Simulation summary

According to DFT-LDA, a 2D slab of α-SnSe (number of layers: 1) has an ionization energy of 4.65 eV. Measurements on SnSe (orthorhombic (GeS-type, Pnma)) find an ionisation energy of 4.92 eV ((100) face, XPS secondary cut-off).